{"compound": "SiSn", "space_group": "Cm", "system": "-0.5% biaxial strain in the (001) plane", "method": "DFT-HSE06", "calculated band gap [eV]": 0.00}
{"compound": "In3ZnHf4", "space_group": "I4/mmm", "method": "PET-OMat-S (machine-learned potential)", "minimum optical phonon frequency ω_min at the Γ point (imaginary modes negative) [cm-1]": 76.95}
{"compound": "Cr2GdGe2", "space_group": "I4/mmm", "method": "DFT-PBEsol", "volume [Å3/atom]": 16.9}
{"compound": "CdSn2PbS4", "space_group": "P2/m", "method": "DFT-PBEsol", "volume [Å3/atom]": 23.3}
{"compound": "Al4CuRu", "space_group": "C2/m", "method": "DFT-r2SCAN", "shortest Cu nearest-neighbour distance [Å]": 2.563, "maximum distance from Cu to its first-shell neighbors [Å]": 3.170}
{"compound": "Ga2Co2Ca", "space_group": "I4/mmm", "method": "LAK", "remark": "doubtful: it includes the strain energy of another functional's geometry", "formation energy [eV atom⁻¹]": -0.04}
{"compound": "rhombohedral sulfur", "space_group": "R-3", "system": "at 1 GPa", "method": "HSE06+D3", "volume [Å3/atom]": 23.2, "lab value": "S (R-3) at ambient pressure: volume = 23.56 Å³/atom (183 K, diffraction)"}
{"compound": "InAl4P4N", "space_group": "Imm2", "method": "SevenNet-l3i5 (machine-learned potential)", "bulk modulus K [GPa]": 90}
{"compound": "CuCo3Ta2", "space_group": "R-3m", "method": "PET-OMat-S (machine-learned potential)", "volume [Å3/atom]": 12.9}
{"compound": "1T-platinum disulfide", "system": "+2.25% shear strain between [11-20] and [0001]", "method": "TASK", "remark": "doubtful", "me* [m₀]": 0.35}
{"compound": "BiAcK2S4", "space_group": "P2/m", "system": "on the lattice of K2AcBiSe4", "method": "DFT-HSE06", "remark": "doubtful", "hole effective mass mh* harmonically averaged over directions [m₀]": 1.075}
{"compound": "MgSc3Ru6Ni2", "space_group": "R3m", "method": "DFT-r2SCAN", "volume [Å3/atom]": 15.4}